Simulation summary

ThLaN₂I (space group P2₁/m), under an applied pressure of 3 GPa by r2SCAN -> lowest zone-center optical phonon frequency (negative if imaginary) 45.13 cm^-1
Zn₃Pb₃Te₄Se₂ (space group P1) by rVV10 -> V/N 33.7 Å³ per atom
Bi₂Ba₂O₂Te₃ (space group C2/m), at the lattice parameters of Ba₂Bi₂O₂Se₃ by PBEsol (remark: doubtful) -> static k value 27.0
Al₅P₂Sb₃ (space group Imm2) by PET-MAD-S 1.6 (machine-learned potential) -> incompressibility 60 GPa
AuLa₂Ca (space group R3̄m) by PBEsol -> single-crystal elastic constant C13 16.70 GPa, single-crystal elastic constant C33 48.80 GPa, single-crystal elastic constant C44 15.45 GPa, Poisson's ratio νH in the Hill approximation 0.334, longitudinal sound velocity vl (polycrystalline) 2.302 km s⁻¹, S-wave velocity of the polycrystalline material 1.149 km s⁻¹
Mg₇Sb (space group P6̄m2) by r2SCAN+SOC -> ΔEf -0.07 eV/atom
SrCaMg2 (space group C2/m) by HISS+SOC -> density of states within about 0.4 eV of the Fermi energy 0.706 states/eV per atom
Mg₄CsPAs₂ (space group P4/mmm), under an applied pressure of 3 GPa by vdW-DF3-opt1 (remark: without LO-TO splitting) -> highest phonon wavenumber at q = 0 (without LO–TO splitting) 333 cm^-1
BiAgSr (space group I4₁md) by r2SCAN -> lowest zone-center optical phonon frequency (negative if imaginary) 26.90 cm^-1
LaCa₂O₂ (space group R3̄m) by rVV10 -> ΔEf -2.37 eV/atom
SiI₄ (space group I4̄2m) by rev-vdW-DF2 -> V/N 44.3 Å³ per atom [observed: SiI4 (Pa-3): volume = 42.98 Å³/atom (diffraction)]
Sc3CoIn2 (space group P4/mmm), +2.4% biaxial strain in the (110) plane by PBEsol -> strain perpendicular to the (110) plane -1.897 %
MgZnSe2 (space group Pna21) by LDA -> average electron effective mass 0.14 m_0
Al₂Ga₂PSb₃ (space group Fmm2) by LDA -> ΔEf -0.21 eV/atom
Rb2NaAgTiSe4 (space group C222), at 4 GPa by rMS-RPBEl -> V/N 28.5 Å³ per atom
chalcopyrite InAgS₂ by HSE06 -> computed VBM–CBM gap 1.52 eV [observed: band gap = 1.9 eV (chalcopyrite, 298 K, low-temperature form)]
NaDyS2 (space group R-3m), -2% biaxial strain in the (11-20) plane by MACE-MPA-0 (machine-learned potential) -> strain-induced change in total energy 5.256 meV/atom, mean in-plane normal stress in the tension-positive convention -1.863 GPa
ZnFr₄As₂ (space group R3̄m), at the lattice parameters of Fr₄ZnP₂ by HSE06 -> computed VBM–CBM gap 0.85 eV
KCsTeBr₄I₂ (space group I4̄m2) by LAK -> computed VBM–CBM gap 1.62 eV
Cd2Zn3S5 (space group I-4m2) by r2SCAN -> computed Eg^dir 2.038 eV
TaLa₂NaO₆ (space group R3) by r2SCAN -> a 5.850 Å, unit cell dimension c 14.22 Å, calculated density 6.828 g/cm³, average nearest-neighbor distance ⟨dNN⟩ 2.095 Å, mean nearest-neighbour distance of O 1.993 Å
MgSrO₂ (space group P4/nmm) by B3PW91 -> computed Eg^dir 5.297 eV
WSi₂C₃ (space group Imm2), +0.75% uniaxial strain parallel to [001] by PET-OMat-S (machine-learned potential) -> lowest zone-center optical phonon frequency (negative if imaginary) 147.0 cm^-1
c-Zr₃N₄ by HSE06 -> V/N 10.9 Å³ per atom [observed: volume = 10.94 Å³/atom (diffraction)]